First-principles data

| Formula | Symmetry | Case | Method | Remark | Result | expt. |
|---|---|---|---|---|---|---|
| PtGe2 | Pnnm | (001) surface, 7.3 Å film | rev-vdW-DF2 | - | work function 4.8 eV | - |
| rock salt titanium nitride (001) | Fm-3m, no. 225 | 10.6 Å film | PBE | - | density of states within about 0.2 eV of the Fermi level 0.436 states/eV per atom | - |
| CoCu (11-20) | P-6m2, no. 187 | 8.6 Å film | PBEsol | - | net magnetic moment 0.8 μB/atom | - |
| B₄Sb₃As | P-43m, no. 215 | - | AM05 | - | transverse speed of sound in a polycrystal 3.958 km/s; elastic Debye temperature 506.6 K | - |
| Mo₄Se₇S | - | 2D slab | HSE06 | doubtful | electron affinity 3.6 eV | - |
| NiCu2 | Immm | (100) surface, 3.7 Å film | PBEsol | doubtful | density of states within about 0.2 eV of the Fermi level 0.914 states/eV per atom | - |
| L12 PtCu₃ | - | - | PBEsol | - | density of states within about 0.2 eV of the Fermi level 0.453 states/eV per atom | - |
| ZrTiO4 | I-4m2 | (100) surface, 9.7 Å film | PBEsol | - | electron affinity 4.0 eV | - |
| CrMoCN (11-20) | P3m1, no. 156 | 5.6 Å film | PBE | doubtful | density of states within about 0.2 eV of the Fermi level 0.688 states/eV per atom | - |
| AuGaGeSe₄ | I-4, no. 82 | - | MACE-MPA-0 (machine-learned potential) | - | formation energy -0.3 eV/atom | - |
| cadmium chloride (CdCl₂) | R-3m, no. 166 | 2D slab, 2 layers | HSE06@PBE | - | calculated smallest direct gap 5.095 eV | bulk CdCl2 (R-3m): band gap = 6.4 eV (single crystal, near-normal-incidence reflectance) |
| monoclinic cobalt monogermanide (110) | C2/m, no. 12 | 7.1 Å film | RPBE | - | density of states within about 0.2 eV of the Fermi level 0.753 states/eV per atom | - |
| Ta₃Al₅ | P4/mmm, no. 123 | neutral tantalum monovacancy (site 1 of 3), 32-atom cell, Ta-rich | LDA | doubtful: it includes the strain energy of another functional's geometry | formation energy 2.3 eV | - |
| CsRbO₆Cl₂ | R3m, no. 160 | - | PBE | - | bulk modulus 9 GPa | - |
| SrPtSi | P2₁3, no. 198 | substitutional lanthanum on the strontium site, 1 in 8 | PBEsol | - | substitution energy -0.5 eV | - |
| fcc Ir | Fm-3m | - | LDA | - | density of states within about 0.4 eV of the Fermi level 0.906 states/eV per atom; shear modulus (Hill average) 232.6 GPa; Young's modulus (Hill average) 579.9 GPa; elastic constant C11 614.3 GPa; elastic constant C12 264.4 GPa; elastic constant C44 281.5 GPa | shear modulus = 209.6 GPa (polycrystal, 293 K), Young's modulus = 520 GPa (291 K), C11 = 596 GPa (0 K), C12 = 242 GPa (single crystal, 300 K), C44 = 270 GPa (0 K) |